Simulation summary

[DFT-r2SCAN] PtYAs (P63mc, No. 186) (remark: without LO-TO splitting): highest zone-center phonon = 216 cm⁻¹
[HSE06+D3(BJ)] Hf3Se2 (I4/mmm, No. 139) (remark: without LO-TO splitting): highest zone-center phonon = 216 cm⁻¹
[DFT-r2SCAN] TaWGeSi3 (Cm, No. 8): phonon-limited resistivity at 300 K = 14.3 μΩ cm
[DFT-PBEsol] Ca2Si3 (C2/m): volume = 22.2 Å³ per atom
[DFT-r2SCAN] InAg2Au (Pmmm, No. 47): electron-phonon coupling constant λ = 0.405, electrons' mean free path at 300 K = 14.89 nm
[DFT-r2SCAN] V3C2N (Immm, No. 71), +1.5% isotropic strain within the (001) plane (remark: without LO-TO splitting): highest zone-center phonon = 685 cm⁻¹
[DFT (LDA)] AuLuOS (Cmme, No. 67): calculated band gap = 0.00 eV
[HISS+SOC] AlZr2Sc (I4/mmm, No. 139): density of states within about 0.2 eV of the Fermi level = 1.023 states/eV per atom, mean Fermi velocity = 3.723 10⁵ m/s
[DFT-HSE06] Ag2SrSiS3Se (P1, No. 1): bulk modulus = 45 GPa
[DFT (LDA)] Ti2In (P63/mmc): formation energy = -0.19 eV per atom
[r²SCAN+D3(BJ)] SrMnAs (P4/nmm) (remark: not the ground state; doubtful: it relaxed to a cell whose proportions differ from the given one's by over 8%): lowest optical phonon at the zone centre (negative if imaginary) = 80.07 cm⁻¹
[DFT-r2SCAN] Sn2CdSrP4 (I-4, No. 82): electron effective mass = 0.10 electron masses
[WC] Ti4N (Pm-3m, No. 221), using the Zr4N cell parameters: magnetic moment = 0.00 μB per atom
[DFT-r2SCAN] VAgBaKSe4 (I-4, No. 82): lowest optical phonon at the zone centre (negative if imaginary) = 24.80 cm⁻¹
[B3LYP] VMoTe4 (P-6m2, No. 187), uniaxially strained by -1.5% along [1-100] (remark: doubtful): calculated band gap = 0.99 eV
[PBEsol+SOC] La2FeZnO6 (R-3), at 20 GPa: density of states within about 0.2 eV of the Fermi level = 0.509 states/eV per atom, largest spin moment on one atom = 1.643 μB, largest orbital moment on one atom, in size = 0.053 μB
[vdW-DF2] KHSe (I4mm): calculated band gap = 1.98 eV
[MACE-MPA-0 (machine-learned potential)] BiCsS2 (R-3m, No. 166): volume = 31.7 Å³ per atom
[MACE-MPA-0 (machine-learned potential)] Ti2As3S (P4mm, No. 99): lowest optical phonon at the zone centre (negative if imaginary) = 100.1 cm⁻¹
[DFT-r2SCAN] Hg2Ge2P3Sb (C2), on the lattice of Cd2Ge2P3Sb: mean distance to the nearest neighbour = 2.432 Å, mean distance from the Hg site to its 4 nearest neighbours = 2.624 Å
[PET-OMat-S (machine-learned potential)] InPtRhHf (I-4m2, No. 119): elastic constant C44 = 76.65 GPa, Poisson's ratio (Hill average) = 0.330, longitudinal speed of sound in a polycrystal = 4.273 km/s, transverse speed of sound in a polycrystal = 2.154 km/s, elastic Debye temperature = 277.6 K
[WC] BaSrCu3O5 (Amm2): density of states within about 0.4 eV of the Fermi level = 0.279 states/eV per atom
[DFT-PBEsol] AuAg (Pmmn): lattice constant a = 2.846 Å, lattice constant b = 4.746 Å, lattice constant c = 4.985 Å, density = 15.04 g/cm³, mean distance to the nearest neighbour = 2.846 Å
[LAK] Al3Ir (P2/c, No. 13): density of states within about 0.2 eV of the Fermi level = 0.264 states/eV per atom
[DFT-HSE06] V4C3O (Cmmm): formation energy = -0.91 eV per atom
[PBEsol+SOC] Mg3BeSeTeS2 (Cm, No. 8), uniaxially strained by -1.6% along [010]: calculated smallest direct gap = 2.209 eV
[PET-MAD-S 1.6 (machine-learned potential)] CuScLaSi2 (I-4m2, No. 119): shear modulus (Hill average) = 44.06 GPa, Young's modulus (Hill average) = 111.3 GPa, elastic constant C11 = 136.6 GPa, elastic constant C12 = 63.17 GPa, elastic constant C13 = 46.95 GPa, elastic constant C33 = 122.5 GPa
[HLE17] magnesium germanium nitride (I-42d, No. 122): electron effective mass = 0.27 electron masses
[r²SCAN+D3(BJ)] scandium orthophosphate (P21/c, No. 14), using the ScSbO4 cell parameters: calculated band gap = 2.80 eV; vs observed: unstrained ScPO4 (I41/amd): optical gap = 7.5 eV (powder, exciton peak in VUV luminescence excitation spectrum)
[DFT-PBEsol] Al3RhIr2Zr3 (P-62m, No. 189): volume = 16.9 Å³ per atom
[PET-OMAD-S (machine-learned potential)] PtCu2Ni (P4/mmm, No. 123): elastic constant C44 = 93.67 GPa, Poisson's ratio (Hill average) = 0.345, longitudinal speed of sound in a polycrystal = 4.633 km/s, transverse speed of sound in a polycrystal = 2.253 km/s, elastic Debye temperature = 328.7 K
[HSE06+D3(BJ)] YBiO3 (R-3, No. 148): calculated band gap = 3.88 eV; vs observed: YBiO3 (defective fluorite-type cubic, Fm-3m): smallest direct gap = 3.6 eV (film, spectroscopic ellipsometry and optical transmission)